Simulation summary

| Crystal | Space group | Case | Method | Volume [Å³/atom] | observed |
|---|---|---|---|---|---|
| boron nitride (BN) | F4̄3m, cubic | at 10 GPa | PET-OMAD-S (machine-learned potential) | 5.7 | BN (F-43m) at ambient pressure: volume 5.91 Å³/atom (diffraction) |
| elpasolite cesium silver bismuth chloride | - | - | DFT (PBEsol) | 30.4 | volume 31.43 Å³/atom (293 K, diffraction) |
| PdAg₃Mg₄Sb₄ | P4̄3m, cubic | - | PET-OMAD-S (machine-learned potential) | 22.0 | - |
| B1 sodium chloride | - | - | DFT (PBEsol) | 22.1 | volume 21.99 Å³/atom (293 K, diffraction) |
| Co₂YB₂ | I4/mmm, tetragonal | - | PET-OMAD-S (machine-learned potential) | 11.4 | volume 11.84 Å³/atom (diffraction) |
| zinc blende gallium arsenide | F4̄3m, cubic | +4.5% biaxial strain in the (001) plane | DFT (PBEsol) | 23.7 | unstrained GaAs (F-43m): volume 22.59 Å³/atom (diffraction) |
| zinc blende ZnS | - | - | SevenNet-l3i5 (machine-learned potential) | 20.2 | volume 20.51 Å³/atom (diffraction) |
| AuCd-type PtMo | - | +0.75% biaxial strain in the (010) plane | DFT-LDA | 14.7 | - |